When Sr₂Ir₂ZnCd₃ (space group #6) is calculated with DFT-PBEsol, the calculated band gap is 0.00 eV.
When As2GaN3 (space group P3m1) is calculated with r2SCAN+SOC, the calculated band gap is 0.15 eV.
When CdMg₂S₂Se (space group #160) (at 2 gigapascals) is calculated with HISS, the calculated band gap is 3.11 eV.
When BaSr₃Mg₂Sb₄ (space group #8) is calculated with hybrid DFT (HSE06), the calculated band gap is 1.42 eV.
When In₂Ga₅As₇ (space group #160) is calculated with hybrid DFT (HSE06), the calculated band gap is 0.64 eV.
We ran SCAN on Ag₂SnCdCl₆ (space group #146) and found that its calculated band gap is 2.95 eV.
When Te4Sb3AsSe2 (space group Cm) is calculated with r2SCAN+D4+SOC (remark: doubtful: the gap is so narrow that the bands may be crossed or inverted), the calculated band gap is 0.11 eV.
When Ba₃SrNb₂O₉ (space group #164) (-2.4% biaxial strain parallel to (0001)) is calculated with DFT (r2SCAN), the calculated band gap is 3.54 eV.
In experiments on unstrained ZnTe (F-43m), the band gap is 2.39 eV (2 K). When ZnTe (zinc telluride) (space group #216) (uniaxially strained by -0.8% along [111]) is calculated with PBEsol+D3(BJ), the calculated band gap is 1.41 eV.
We ran HSE03 on tetragonal zircon bismuth vanadium tetraoxide (space group #141) and found that its calculated band gap is 3.48 eV.
When MgZn4S4Se (space group R3m) (+3% biaxial strain in the (0001) plane) is calculated with LC-ωPBE, the calculated band gap is 7.50 eV.
When AuO2F6 (space group P-1) (at 2 GPa) is calculated with r2SCAN+D3(BJ), the calculated band gap is 0.71 eV.
When Na2TaNbO6 (space group Imm2) is calculated with HISS, the calculated band gap is 4.40 eV.
We ran HSE12 on α-TiCr₂ (under +2.25% shear between [001] and [110]) and found that its calculated band gap is 0.00 eV.
When Cu2ZnSnS2Te2 (space group Fmm2) (at 4 GPa) is calculated with AM05, the calculated band gap is 0.00 eV.
When GeSi2 (space group I-4m2) (+1.2% uniaxial strain along [001]) is calculated with hybrid DFT (HSE06), the calculated band gap is 1.06 eV.
We ran evGW0@r2SCAN on NaScS₂ (space group #166) and found that its calculated band gap is 3.75 eV.
When W₂Ta₃ (space group #12) is calculated with hybrid DFT (HSE06), the calculated band gap is 0.00 eV.
We ran r2SCAN-L on Zn₂Sb₂O₇ (space group #12) and found that its calculated band gap is 1.66 eV.
When AgAuSnO₂ (space group #15) is calculated with hybrid DFT (HSE06), the calculated band gap is 1.44 eV.
When LiSrP (space group Cmcm) is calculated with MS2, the calculated band gap is 1.67 eV.
When MoWO₄ (space group #123) is calculated with optB88-vdW (remark: doubtful: a missing or small moment may come from starting with too little spin, or none), the calculated band gap is 0.00 eV.
When HgZn2S3 (space group P63mc) is calculated with hybrid DFT (HSE06), the calculated band gap is 1.78 eV.
We ran SOGGA on Fe₆Co₃Ni (space group #38) and found that its calculated band gap is 0.00 eV.